## SnTiS2Te2 in P3m1, substitutional Ga on the Sn site (Ga(Sn)), 1 of 4 replaced
r²SCAN+D3(BJ) results
remark: doubtful
density of states within about 0.4 eV of the Fermi level: 0.333 states/eV per atom

## tetragonal WSi2, substitutional vanadium on the W site, 20% V doping
optB86b-vdW results
density of states within about 0.4 eV of the Fermi level: 0.229 states/eV per atom

## WNbCN in Pmm2
rev-vdW-DF2 results
density of states within about 0.4 eV of the Fermi level: 0.127 states/eV per atom

## TiMoTe4 in Pmn21
rev-vdW-DF2 results
density of states within about 0.4 eV of the Fermi level: 0.654 states/eV per atom

## ZnMn2Cd3O6 in Cm
PBE results
remark: doubtful
density of states within about 0.4 eV of the Fermi level: 0.172 states/eV per atom
spin polarisation near the Fermi level: 69.48 %

## Pb2MoZrHf2 in C2/m
PBEsol results
density of states within about 0.4 eV of the Fermi level: 0.593 states/eV per atom

## Ni2PtIrSi4 in Pm, substitutional Pd on the Ni site (Pd(Ni)) (site 2 of 2), doped with 25% palladium, biaxially strained by -1% in the ordered crystal's own (100) plane
PBE results
density of states within about 0.4 eV of the Fermi level: 0.275 states/eV per atom

## WGeSi in I4mm
PBE results
density of states within about 0.4 eV of the Fermi level: 0.200 states/eV per atom

## Cu4AgSm in F-43m, substitutional Au on the Ag site (Au(Ag)), 1 of 4 replaced
PBEsol results
remark: not the ground state; doubtful
density of states within about 0.4 eV of the Fermi level: 1.440 states/eV per atom
spin polarisation near the Fermi level: 66.88 %

## Li4RhH4 in I4/m
PBE results
density of states within about 0.4 eV of the Fermi level: 0.140 states/eV per atom

## Cu2Sb-type AlMnGe in P4/nmm
PBEsol results
density of states within about 0.4 eV of the Fermi level: 0.564 states/eV per atom
spin polarisation near the Fermi level: -38.67 %
largest spin moment on one atom: 1.809 μB
experiment: ordered moment = 1.4 μB (powder, for Mn, neutron diffraction)

## Li6AgZn in R-3m
PBE results
density of states within about 0.4 eV of the Fermi level: 0.412 states/eV per atom

## Ni2MnSi in Fm-3m, neutral Mn-site vacancy (V(Mn)), 32-atom simulation cell
PBEsol results
density of states within about 0.4 eV of the Fermi level: 0.680 states/eV per atom
spin polarisation near the Fermi level: -28.52 %
net spin moment of the cell: 26.59 μB
largest spin moment on one atom: 3.225 μB

## zinc-blende SnGe, substitutional Al on the Sn site (Al(Sn)), 12.5% Al doping
PBE+D3(BJ) results
remark: doubtful
density of states within about 0.4 eV of the Fermi level: 0.173 states/eV per atom

## Si4CGe3 in R3m, substitutional Co on the Si site (Co(Si)) (next to 1 C), 1 of 16 replaced
AM05 results
density of states within about 0.4 eV of the Fermi level: 0.165 states/eV per atom

## InBi in P4/nmm, Sn substituting for Bi, 12.5% Sn
PBEsol results
density of states within about 0.4 eV of the Fermi level: 0.393 states/eV per atom

## epsilon-HfH2 in I4/mmm
optB86b-vdW results
density of states within about 0.4 eV of the Fermi level: 0.203 states/eV per atom

## C15b Ni5Zr, substitutional Mo on the Zr site (Mo(Zr)), 1 of 4 replaced
PBE results
density of states within about 0.4 eV of the Fermi level: 1.083 states/eV per atom
largest spin moment on one atom: 0.001 μB

## NbSi3C4 in P3m1
GFN1-xTB (tight binding) results
density of states within about 0.4 eV of the Fermi level: 0.469 states/eV per atom

## CSi3 in R3m, substitutional In on the Si site (In(Si)) (next to 3 C), 1 of 21 replaced
PBE+D3 results
density of states within about 0.4 eV of the Fermi level: 0.142 states/eV per atom

## beta-MoGe2 in I4/mmm
AM05 results
density of states within about 0.4 eV of the Fermi level: 0.274 states/eV per atom

## Nb5Se4 in I4/m
PBEsol results
density of states within about 0.4 eV of the Fermi level: 0.533 states/eV per atom

## rutile VO2 in P42/mnm, substitutional Cr on the vanadium site (Cr(V)), 25% Cr doping
PBE results
density of states within about 0.4 eV of the Fermi level: 0.445 states/eV per atom
spin polarisation near the Fermi level: 81.80 %
net spin moment of the cell: 4.999 μB
largest spin moment on one atom: 2.095 μB

## Mo2CB in R-3m, neutral C self-interstitial (C(i)), 28-atom simulation cell
LDA results
density of states within about 0.4 eV of the Fermi level: 0.507 states/eV per atom